Simulation summary

Ti6N7 in Cm by r2SCAN => net magnetic moment 0.00 μB/atom
Si4BC4P in R3m by G0W0 from r²SCAN => calculated least direct gap by G0W0 with spin-orbit coupling 3.14 eV, calculated excess of the least direct gap over the band gap by G0W0 with spin-orbit coupling 1.98 eV
InHg2CuS4(100) in Pmn21 by r2SCAN => surface energy 0.34 J/m2
SnNiF8 in C2/m by r²SCAN+rVV10 => bulk modulus 36 GPa
SnCuRhMg(110) in F-43m by r2SCAN (remark: on (110), nearest to Rh) => barrier to splitting gaseous H2 in r2SCAN 0.22 eV, transition-state energy for splitting H2 in r2SCAN 0.22 eV
Ga2Ti2O(01-12) in R-3m by r2SCAN => work function 3.37 eV
Sn3Dy4O12 in P-1 by a search for surface states (r²SCAN) (remark: 4f levels left out) => calculated part of the gap that surface states fill 0.46 eV, calculated reach of filled surface states into the gap 0.46 eV, calculated reach of empty surface states into the gap 0.00 eV
MoB2(10-11) in P63/mmc by r2SCAN => surface energy 2.76 J/m2
W2NiRu in Cmcm, (221) surface, no spin by r2SCAN => surface energy 3.05 J/m2
Cu2HfSi2 in P-3m1 by r2SCAN => density 7.57 g/cm³, energy above competing phases 218 meV/atom, cohesive energy 4.90 eV/atom, states at Fermi level 0.40 per eV per atom
InOs4TaHf2 in P4/mmm by LDA => formation energy -0.33 eV/atom
CaSm2Ga2O7 in Cc by r2SCAN => shear modulus 73.9 GPa, Young's modulus 192 GPa
Be2ZnCdTe4 in Pmn21 by r²SCAN+rVV10 => net magnetic moment 0.00 μB/atom
Mo3V2Te10 in C2/m by r²SCAN+D4 => largest atomic moment 1.06 μB, magnetisation 0.00 T, size of the spin polarisation at Fermi level 0.00 %
Ga2SiS2(11-20) in R3m by r²SCAN+D4 => surface energy 1.00 J/m2
TiCaSrGeO6(02-21) in R3 by r2SCAN => surface energy 1.15 J/m2
PbPd2Sm in P63/mmc by r2SCAN => density 11.04 g/cm³, energy above competing phases 10 meV/atom, states at Fermi level 0.49 per eV per atom
tetragonal WSrO4 by HSE06 => calculated least direct gap 6.06 eV
Nb10ZnAl4 in I4/m by r2SCAN => largest atomic moment 0.27 μB, magnetisation 0.17 T, size of the spin polarisation at Fermi level 6 %, lead of parallel spins over the best other order 12 meV per magnetic atom
SnAlInZnN4 in Pc by HSE06 => calculated least direct gap 2.11 eV
RbTi2P3O12 in P213 by r2SCAN => volume 13.2 Å³/atom; vs observed: RbTi2P3O12 (R-3c): volume 12.97 Å³/atom (295 K, diffraction)
Li2InRhF8 in P21212 by r²SCAN, with faces that a learned potential relaxed and DFT didn't => formation energy of a 5 nm particle, from slabs that a learned potential relaxed and DFT didn't -2.537 eV per atom
Cu4NaK3Se4 in Pmm2 by the study of doping limits (r²SCAN, against HSE06's band edges) => n-type doping limit below the conduction-band bottom 1.47 eV
Sn2Ru8Fe2Ti5Si3 in C2/m by HSE06 => calculated least direct gap 1.05 eV, calculated band gap with spin-orbit coupling 0.94 eV
Ga4CaO7(31-1) in C2/c by r2SCAN => surface energy 1.12 J/m2
Sr3P2H4 in R-3m by r²SCAN+rVV10 => density 3.08 g/cm³, energy above competing phases 51 meV/atom, cohesive energy 3.26 eV/atom
TiO3H4F2(001) in P-1 by band alignment in G0W0 (on r²SCAN's bands) => ionisation energy by G0W0 10.31 eV, electron affinity by G0W0 at the most stable face 5.38 eV
TaCo4Al3 in I4/mmm, (100) surface by r2SCAN => surface energy 2.40 J/m2
Ir3Cr(0001) in P63/mmc by r2SCAN => adsorption energy of whole H2O in r2SCAN -0.71 eV
In3Ta6C4 in R3m by r2SCAN => density 12.33 g/cm³, energy above competing phases 21 meV/atom, cohesive energy 7.09 eV/atom, states at Fermi level 0.25 per eV per atom
VCuO3(20-1) in C2/m by r2SCAN => surface energy 0.28 J/m2
Al2HfO5 in Cmcm, (110) surface, against: GaAs by r2SCAN (remark: a learned potential puts a cut that couldn't be used 0.23 J/m² lower; the crystal distorts in a learned potential) => semilocal ionisation energy 6.65 eV, semilocal electron affinity 0.83 eV